{"compound": "MoSeTe", "space_group": "Pmma, orthorhombic", "method": "PBE0", "computed largest spacing between adjacent energy levels near the Fermi level [eV]": 1.733, "computed HOMO-LUMO gap [eV]": 1.733}
{"compound": "Sn2GeSeTe2", "space_group": "P3m1", "method": "DFT-PBEsol", "computed largest spacing between adjacent energy levels near the Fermi level [eV]": 0.209, "computed HOMO-LUMO gap [eV]": 0.209}
{"compound": "wurtzite MgTe", "space_group": "P63mc", "system": "under -0.75% of biaxial strain in the (0001) plane", "method": "B3LYP", "computed largest spacing between adjacent energy levels near the Fermi level [eV]": 3.705, "computed HOMO-LUMO gap [eV]": 3.705, "experimental value": "unstrained MgTe (β, wurtzite, P63mc): band gap = 3.49 eV (direct)"}
{"compound": "Cd₂Hg₃ZnTe₆", "space_group": "P3m1, trigonal", "system": "neutral antisite cadmium on the mercury sublattice (Cd_Hg) (site 2 of 3), calculated in a cell of 36 atoms", "method": "HSEsol", "remark": "doubtful", "computed largest spacing between adjacent energy levels near the Fermi level [eV]": 0.455}
{"compound": "ordered AlP₀.₇₅Sb₀.₂₅", "space_group": "R3m, rhombohedral", "method": "DFT-PBE", "computed largest spacing between adjacent energy levels near the Fermi level [eV]": 0.206, "computed HOMO-LUMO gap [eV]": 0.206}
{"compound": "BAlP₂", "space_group": "P-4m2, tetragonal", "system": "mercury substituting for aluminum (Hg_Al), site fraction 1/8", "method": "DFT-PBEsol", "computed largest spacing between adjacent energy levels near the Fermi level [eV]": 0.298, "computed HOMO-LUMO gap [eV]": 0.000}
{"compound": "MoSSe", "system": "2D form", "method": "DFT-HSE06", "computed largest spacing between adjacent energy levels near the Fermi level [eV]": 2.268, "computed HOMO-LUMO gap [eV]": 2.268}
{"compound": "Ga₂Al₂GeO₈", "space_group": "C2/m, monoclinic", "system": "indium substituting for gallium (In_Ga), site fraction 1/4", "method": "DFT-PBEsol", "computed largest spacing between adjacent energy levels near the Fermi level [eV]": 2.408, "computed HOMO-LUMO gap [eV]": 2.408}
{"compound": "CdZn3Se4", "space_group": "P-43m", "system": "In substituting for Cd, 1 in 4", "method": "RPBE", "computed largest spacing between adjacent energy levels near the Fermi level [eV]": 1.113, "computed HOMO-LUMO gap [eV]": 0.000, "experimental value": "CdZn3Se4 (alloy, F-43m): band gap = 2.46 eV (film, 15 K, photoluminescence)"}
{"compound": "Mg2ZnO3", "space_group": "P-6m2", "system": "In substituting for Mg (site 3 of 3), 1 in 16", "method": "DFT-r2SCAN", "computed largest spacing between adjacent energy levels near the Fermi level [eV]": 2.187, "computed HOMO-LUMO gap [eV]": 0.000}
{"compound": "CsKO", "space_group": "F-43m", "system": "neutral K-on-Cs antisite, 48-atom cell", "method": "mBJ", "computed largest spacing between adjacent energy levels near the Fermi level [eV]": 4.278, "computed HOMO-LUMO gap [eV]": 4.278}
{"compound": "ordered Mg₀.₅Cd₀.₅O", "space_group": "P-4m2, tetragonal", "method": "DFT-PBEsol", "computed largest spacing between adjacent energy levels near the Fermi level [eV]": 0.996, "computed HOMO-LUMO gap [eV]": 0.996}
{"compound": "ScAl₅N₆", "space_group": "C2/m, monoclinic", "system": "carbon substituting for nitrogen (C_N) (site 2 of 2), site fraction 1/18", "method": "DFT-PBEsol", "computed largest spacing between adjacent energy levels near the Fermi level [eV]": 2.285, "computed HOMO-LUMO gap [eV]": 0.000}
{"compound": "HfSSe", "space_group": "P3m1, trigonal", "system": "zirconium substituting for hafnium (Zr_Hf) (site 4 of 5), site fraction 1/15", "method": "HSE06@PBE", "computed largest spacing between adjacent energy levels near the Fermi level [eV]": 0.901, "computed HOMO-LUMO gap [eV]": 0.901}
{"compound": "w-InN", "method": "DFT-HSE06", "computed largest spacing between adjacent energy levels near the Fermi level [eV]": 0.563, "computed HOMO-LUMO gap [eV]": 0.563, "experimental value": "band gap = 0.7 eV (300 K, direct)"}
{"compound": "1T-HfSe₂", "method": "HSE03", "computed largest spacing between adjacent energy levels near the Fermi level [eV]": 0.966, "computed HOMO-LUMO gap [eV]": 0.966, "experimental value": "band gap = 1.13 eV (1T octahedral layered)"}
{"compound": "Na₆MnCl₈", "space_group": "Fm-3m, cubic", "system": "neutral missing chlorine atom (V_Cl) (5-fold site), calculated in a cell of 30 atoms", "method": "DFT-HSE06", "computed largest spacing between adjacent energy levels near the Fermi level [eV]": 2.961, "computed HOMO-LUMO gap [eV]": 0.873, "total magnetic moment per cell [Bohr magnetons]": 9, "largest local magnetic moment (spin contribution) [Bohr magnetons]": 4.487}
{"compound": "InAl₂P₃", "space_group": "Cm, monoclinic", "method": "DFT-HSE06", "computed largest spacing between adjacent energy levels near the Fermi level [eV]": 2.651, "computed HOMO-LUMO gap [eV]": 2.651}
{"compound": "B1 ZnO", "system": "neutral missing oxygen atom (V_O), calculated in a cell of 32 atoms", "method": "DFT-r2SCAN", "computed largest spacing between adjacent energy levels near the Fermi level [eV]": 1.704, "computed HOMO-LUMO gap [eV]": 1.704, "experimental value": "undoped ZnO (hexagonal): band gap = 3.3 eV (298 K, direct, approximate)"}
{"compound": "Mg₂CdZn₂O₅", "space_group": "R3m, rhombohedral", "method": "DFT-PBE", "computed largest spacing between adjacent energy levels near the Fermi level [eV]": 0.872, "computed HOMO-LUMO gap [eV]": 0.872}
{"compound": "ZnSnO₃", "space_group": "R32, rhombohedral", "method": "DFT-HSE06", "computed largest spacing between adjacent energy levels near the Fermi level [eV]": 2.972, "computed HOMO-LUMO gap [eV]": 2.972, "experimental value": "ZnSnO3 (phase not stated): band gap = 3.5 eV (1e+20 carriers per cm³)"}
{"compound": "LT-TiPtGe", "system": "cobalt substituting for platinum (Co_Pt), site fraction 1/8", "method": "DFT-PBE", "computed largest spacing between adjacent energy levels near the Fermi level [eV]": 0.840, "computed HOMO-LUMO gap [eV]": 0.000}
{"compound": "wakefieldite (YVO₄)", "system": "titanium substituting for vanadium (Ti_V), site fraction 1/6", "method": "DFT-PBEsol", "computed largest spacing between adjacent energy levels near the Fermi level [eV]": 2.851, "computed HOMO-LUMO gap [eV]": 0.000, "experimental value": "undoped YVO4 (zircon, I41/amd): band gap = 3.8 eV (single crystal, optical absorption and reflectance)"}
{"compound": "LiAsSe₂", "space_group": "C2/m, monoclinic", "system": "neutral missing selenium atom (V_Se) (6-fold site), calculated in a cell of 32 atoms", "method": "DFT-r2SCAN", "computed largest spacing between adjacent energy levels near the Fermi level [eV]": 0.355, "computed HOMO-LUMO gap [eV]": 0.355, "experimental value": "undoped LiAsSe2 (Cc): optical gap = 1.06 eV (at an unstated temperature)"}
{"compound": "Cd2TiSnO6", "space_group": "R3", "system": "neutral Ti vacancy, 40-atom cell", "method": "DFT-HSE06", "computed largest spacing between adjacent energy levels near the Fermi level [eV]": 1.547, "computed HOMO-LUMO gap [eV]": 0.395, "total magnetic moment per cell [Bohr magnetons]": 4, "largest local magnetic moment (spin contribution) [Bohr magnetons]": 0.675}
{"compound": "YScSiO5", "space_group": "C2", "system": "neutral O vacancy (site 9 of 10), 32-atom cell", "method": "HSE06+D3(BJ)-ATM", "computed largest spacing between adjacent energy levels near the Fermi level [eV]": 3.904, "computed HOMO-LUMO gap [eV]": 3.904}
{"compound": "ordered Sn₀.₅Si₂.₅N₄", "space_group": "Pm, monoclinic", "system": "selenium substituting for nitrogen (Se_N) (site 6 of 8), site fraction 1/16", "method": "DFT-PBEsol", "computed largest spacing between adjacent energy levels near the Fermi level [eV]": 0.694, "computed HOMO-LUMO gap [eV]": 0.000}
{"compound": "BaSb₂O₆", "space_group": "P-31m, trigonal", "system": "neutral antimony self-interstitial (Sbᵢ), calculated in a cell of 27 atoms", "method": "DFT-PBEsol", "computed largest spacing between adjacent energy levels near the Fermi level [eV]": 0.820, "computed HOMO-LUMO gap [eV]": 0.000}
{"compound": "H₂CoO₂", "space_group": "C2/m, monoclinic", "system": "iron substituting for cobalt (Fe_Co), site fraction 1/10", "method": "r2SCAN+rVV10", "computed largest spacing between adjacent energy levels near the Fermi level [eV]": 0.913, "computed HOMO-LUMO gap [eV]": 0.473}
{"compound": "BaCu₂Se₂", "space_group": "I4/mmm, tetragonal", "system": "neutral selenium self-interstitial (Seᵢ), calculated in a cell of 25 atoms", "method": "SCAN", "computed largest spacing between adjacent energy levels near the Fermi level [eV]": 0.646, "computed HOMO-LUMO gap [eV]": 0.646, "experimental value": "BaCu2Se2 (Pnma): optical gap = 1.8 eV (roughly, at room temperature, by optical transmission and diffuse reflectance, on a polycrystal)"}
{"compound": "KLaTi₂O₆", "space_group": "Cm, monoclinic", "system": "neutral missing oxygen atom (V_O) (site 1 of 4), calculated in a cell of 30 atoms", "method": "DFT-PBE", "remark": "doubtful: the moment doesn't fit the electron count, so bands are partly filled on this k-mesh", "computed largest spacing between adjacent energy levels near the Fermi level [eV]": 2.114, "computed HOMO-LUMO gap [eV]": 0.000}
{"compound": "K₃NbO₈", "space_group": "I-42m, tetragonal", "method": "r2SCAN0", "computed largest spacing between adjacent energy levels near the Fermi level [eV]": 5.730, "computed HOMO-LUMO gap [eV]": 5.730}